DFT results

Crystal  Space group  Case  Method  Remark  Result  experimental value
CaCuO2  P4/mmm  -1% biaxial strain in the (100) plane  DFT-PBEsol  -  unit-cell parameter c 3.117 Å; ρ_calc 4.978 g/cm³; average distance from each atom to its closest neighbor 2.037 Å; smallest first-neighbour distance of oxygen 1.890 Å; distance from oxygen to the furthest atom in its first coordination sphere 1.920 Å; out-of-plane strain normal to (100) 0.616 %  unstrained CaCuO2 (P4/mmm): a = 3.853, c = 3.177 Å (powder)
BaCO3  R3m  +1.5% axial strain in the [0001] direction  DFT-r2SCAN  doubtful  unit-cell parameter c 9.100 Å  -
TlSbO3  R-3  -  DFT-PBEsol  doubtful  unit-cell parameter c 21.45 Å  a = 5.315, c = 21.514 Å (powder, X-ray diffraction)
PbTiO3  P4mm  -  DFT-PBEsol  doubtful  unit-cell parameter c 4.180 Å  a = 3.904, c = 4.15 Å (tetragonal perovskite, 298 K)
GeSiC2  P-4m2  -2% biaxial strain in the (100) plane  DFT-PBEsol  -  unit-cell parameter c 4.363 Å; ρ_calc 4.829 g/cm³; average distance from each atom to its closest neighbor 1.889 Å; smallest first-neighbour distance of germanium 1.937 Å; distance from germanium to the furthest atom in its first coordination sphere 1.953 Å; out-of-plane strain normal to (100) 0.751 %  -
IrO2  P42/mnm  -0.75% equibiaxial strain in (100)  DFT-PBEsol  -  unit-cell parameter c 3.130 Å; ρ_calc 11.86 g/cm³; average distance from each atom to its closest neighbor 1.951 Å; smallest first-neighbour distance of iridium 1.951 Å; distance from iridium to the furthest atom in its first coordination sphere 1.982 Å; out-of-plane strain normal to (100) 1.111 %  unstrained IrO2 (rutile, P42/mnm): a = 4.499, c = 3.146 Å; unstrained IrO2 (tetragonal, P42/mnm): density = 11.66 g/cm³
KO3Br  R3m  -  DFT-r2SCAN  doubtful  unit-cell parameter c 8.200 Å  a = 6.01, c = 8.162 Å (295 K, powder X-ray diffraction)
ZnSiN2  R-3m  +2% equibiaxial strain in (11-20)  DFT-PBEsol  -  unit-cell parameter c 15.18 Å; ρ_calc 5.728 g/cm³; average distance from each atom to its closest neighbor 1.991 Å; smallest first-neighbour distance of nitrogen 1.913 Å; distance from nitrogen to the furthest atom in its first coordination sphere 1.958 Å; out-of-plane strain normal to (11-20) -0.798 %  -
3R-CaSi2  -  -2.4% axial strain in the [11-20] direction  DFT-PBEsol  -  unit-cell parameter c 15.71 Å; ρ_calc 2.470 g/cm³; average distance from each atom to its closest neighbor 2.604 Å; smallest first-neighbour distance of calcium 3.044 Å; distance from calcium to the furthest atom in its first coordination sphere 3.107 Å; mean transverse strain ε_trans 0.493 %  unstrained CaSi2 (3-layer polytype, R-3m): a = 3.825, c = 15.882 Å (powder X-ray diffraction); unstrained CaSi2 (C12, R-3m): density = 2.5 g/cm³
Au2PdSn  P-6m2  -  DFT-r2SCAN  doubtful  unit-cell parameter c 5.597 Å  -
hexagonal WC  P-6m2  +1.5% equibiaxial strain in (10-10)  DFT-PBEsol  -  unit-cell parameter c 2.871 Å; ρ_calc 15.48 g/cm³; average distance from each atom to its closest neighbor 2.199 Å; smallest first-neighbour distance of carbon 2.199 Å; distance from carbon to the furthest atom in its first coordination sphere 2.213 Å; out-of-plane strain normal to (10-10) -0.873 %  unstrained WC (P-6m2): a = 2.906, c = 2.836 Å (298 K, grains in Co-bonded hard alloy, nitrided, X-ray diffraction); unstrained WC (hexagonal, P-6m2): density = 15630 kg/m³
α-B  -  -1.6% equibiaxial strain in (10-10)  DFT-PBEsol  -  unit-cell parameter c 12.30 Å; ρ_calc 2.576 g/cm³; average distance from each atom to its closest neighbor 1.705 Å; smallest first-neighbour distance of boron 1.644 Å; distance from boron to the furthest atom in its first coordination sphere 1.993 Å; out-of-plane strain normal to (10-10) 0.533 %  unstrained B (phase not stated): density = 2.46 g/cm³ (near STP); unstrained B (α-rhombohedral, R-3m): a = 4.908, c = 12.567 Å (hexagonal axes)
BeZnS2  P-4m2  -1.2% axial strain in the [100] direction  DFT-PBEsol  -  unit-cell parameter c 5.186 Å; ρ_calc 3.485 g/cm³; average distance from each atom to its closest neighbor 2.164 Å; smallest first-neighbour distance of zinc 2.292 Å; distance from zinc to the furthest atom in its first coordination sphere 2.295 Å; mean transverse strain ε_trans 0.307 %  -
AlB2-type YB2  -  +0.75% equibiaxial strain in (10-10)  DFT-PBEsol  -  unit-cell parameter c 3.850 Å; ρ_calc 5.109 g/cm³; average distance from each atom to its closest neighbor 2.152 Å; smallest first-neighbour distance of boron 1.880 Å; distance from boron to the furthest atom in its first coordination sphere 1.903 Å; out-of-plane strain normal to (10-10) -0.261 %  unstrained YB2 (AlB2 type, P6/mmm): c = 3.843 Å, density = 5.07 g/cm³ (calculated from lattice constants, X-ray density)
B2NAs  P-4m2  +2% equibiaxial strain in (100)  DFT-r2SCAN  -  unit-cell parameter c 4.365 Å; ρ_calc 4.634 g/cm³; average distance from each atom to its closest neighbor 1.797 Å; smallest first-neighbour distance of nitrogen 1.722 Å; distance from nitrogen to the furthest atom in its first coordination sphere 1.759 Å; out-of-plane strain normal to (100) -0.534 %  -
ε-ZrH2  I4/mmm  -3.6% uniaxial strain along [100]  DFT-PBEsol  -  unit-cell parameter c 4.473 Å; ρ_calc 5.803 g/cm³; average distance from each atom to its closest neighbor 2.046 Å; smallest first-neighbour distance of hydrogen 2.046 Å; distance from hydrogen to the furthest atom in its first coordination sphere 2.291 Å; mean transverse strain ε_trans 1.674 %  unstrained ZrH2 (I4/mmm): a = 3.506, c = 4.455 Å (diffraction), density = 5.6 g/cm³ (298 K)